DFT results

Formula; Symmetry; Case; Functional; Remark; Result; lab value
PtNiGeSi; Pmn21; (100) surface, 7.0 Å film; DFT (PBEsol); -; DOS within ~0.2 eV of E_F 0.470 states/eV per atom; -
KNaTe; Pnma; -; DFT (PBE); -; "lattice parameter a 8.625 Å; b-axis length 5.139 Å; cell parameter along the c axis 9.370 Å"; a = 8.521, b = 5.134, c = 9.265 Å (diffraction, on the paper's own axes)
Ir3Rh; C2/m; (010) surface, 8.1 Å film; r2SCAN meta-GGA; -; work function Φ 4.82 eV; -
c-boron nitride (110); -; 6.4 Å film; r2SCAN meta-GGA; -; "average distance from each atom to its closest neighbor 1.508 Å; film thickness t from the outermost nuclear positions 5.115 Å; closest atom–atom distance 1.454 Å"; -
In2ScAlN4 (010); Cm; 3.4 Å film; r2SCAN meta-GGA; -; E_vac − E_VBM 5.10 eV; -
tetradymite-type Sb2SeTe2; R-3m; sheet, 2 layers; HSEsol; -; E_vac − E_VBM 5.03 eV; -
CoNi3Si4; Pmn2_1; nickel-site silver (Ag_{Ni}) (next to 4 Ni and 6 Si), 8.33% Ag; DFT (PBEsol); -; "lattice parameter a 3.274 Å; b-axis length 10.34 Å; cell parameter along the c axis 5.670 Å; ⟨d⟩ from the doped site to its 10 NNs 2.580 Å; ΔV/V (per-atom volumes) 2.347 %"; -
AlGaSeS; -; sheet; DFT (PBE); doubtful; CBM depth below vacuum 3.86 eV; -
TiAl (titanium aluminide); Pmmm; (110)-oriented surface, 4.7 Å film; DFT (PBEsol); -; DOS within ~0.2 eV of E_F 1.322 states/eV per atom; -
titanium dioxide(B); -; -; Buckingham (force field); -; volume 11.9 A^3/atom; TiO2 (P42/mnm): volume 10.41 Å³/atom (diffraction)
RuNiAl2; P4/mmm; -; PET-OMat-S (machine-learned potential); -; volume 12.9 A^3/atom; -
NaYF4 (sodium yttrium fluoride); R-3m; (11-20)-oriented surface, 3.8 Å film; DFT (PBE); doubtful: it includes the strain energy of another functional's geometry; surface energy per unit area 0.34 J m⁻²; -
Ga2AlAs3; Cm; neutral arsenic vacancy defect (Vac_{As}) (next to 1 Al and 3 Ga), 30-atom cell, from the pure elements; r2SCAN+D3(BJ); doubtful: it includes the strain energy of another functional's geometry; E_form 4.33 eV; -
4H-silver (0001); P6_3/mmc; 4.7 Å film; MACE-MPA-0 (machine-learned potential); -; surface energy per unit area 0.69 J m⁻²; Ag (Fm-3m): mean surface energy 1.14 J/m² (crystal-vapour)
Zr2TiSe6; C2/m; sheet, 1 layer; rev-vdW-DF2; -; E_form -1.19 eV atom⁻¹; -
δ′-niobium nitride; -; -; DFT (PBEsol); -; DOS within ~0.4 eV of E_F 0.210 states/eV per atom; -